Simulation summary

Compound  Symmetry  Case  experiment  Functional  Remark  Enthalpy of formation [eV per atom]
Ge3ZnO4  #6  -  -  LDA  -  -1.40
TiWC2  #157  -  -  LDA  doubtful: it includes the strain energy of another functional's geometry  0.01
Al2Ni3  #43  -  -  SOGGA  doubtful: it includes the strain energy of another functional's geometry  -0.53
AgZrHf  #123  -  -  HSE06  doubtful: it includes the strain energy of another functional's geometry  -0.11
Cu5Al3Pt4Ta2Ti2  #42  -  -  PBEsol  -  -0.39
rutile-type palladium difluoride  #136  -  formation enthalpy = -495 kJ/mol (at 298 K, by solution calorimetry)  WC  doubtful: it includes the strain energy of another functional's geometry  -0.98
Sr2PdAuIn4  Amm2  -  -  PBEsol  -  -0.60
Ru2CoAl2  I4/mmm  -  -  PBEsol  -  -0.21
Ga2PtY2  #12  -  -  PBEsol  -  -0.94
ZnCo2Ge  #123  -  -  optB86b-vdW  doubtful: it includes the strain energy of another functional's geometry  -0.12
RuPt2Al4  R-3m  -  -  PBEsol  -  -0.94
MgCa4Te5  #166  -  -  HSE06  -  -1.65
KFr3Cl4  #65  -  -  HSE06  -  -1.98
HfCoSi3  Cmmm  -  -  r2SCAN  -  -0.55
BaSeAsPO8  #8  -  -  r2SCAN  -  -1.84
PdCo3V12  #202  -  -  PBEsol  -  -0.20
InSb2Te4  #166  2D sheet, 1L nanosheet  -  LDA  -  -0.10
Sn2Ca2SeS3  #139  -  -  MS2  doubtful: it includes the strain energy of another functional's geometry  -1.35
SrPb4Se5  Immm  -  -  LDA  doubtful: it includes the strain energy of another functional's geometry  -0.91
Sc3Sb2S  #164  -  -  PBEsol  -  -1.29
GaPdBa  #198  -  -  r²SCAN+SOC  doubtful: it includes the strain energy of another functional's geometry  -0.71
La5Tl3  I4/mcm  -  -  HSE06  doubtful: it includes the strain energy of another functional's geometry  -0.47
BiTa10Sb  #12  -  -  SevenNet-l3i5 (machine-learned potential)  doubtful: it relaxed to a cell whose proportions differ from the given one's by over 8%  0.12
ordered Zr0.5Ti0.5As  #186  -  -  LDA  doubtful: it includes the strain energy of another functional's geometry  -1.12
CdNa4As2  #166  -  -  r2SCAN  -  -0.52
NiSbTe  #198  -  -  SevenNet-0 (machine-learned potential)  -  -0.25
MoGeO4  I41md  -  -  HSE06  doubtful: it includes the strain energy of another functional's geometry  -1.74
Zn4SeSTe2  #82  -  -  SG4  -  -0.50
ScHfP2  R-3m  -  -  MS0  doubtful: it includes the strain energy of another functional's geometry  -1.44
Ti6Co2NiPd3  Cmmm  -  -  r2SCAN  -  -0.41
Hf4IrAs  P4/mcc  -  -  HSE06  doubtful: it includes the strain energy of another functional's geometry  -0.81
NbRhSe2Te2  #6  2D sheet, 1L nanosheet  -  rev-vdW-DF2  -  -0.45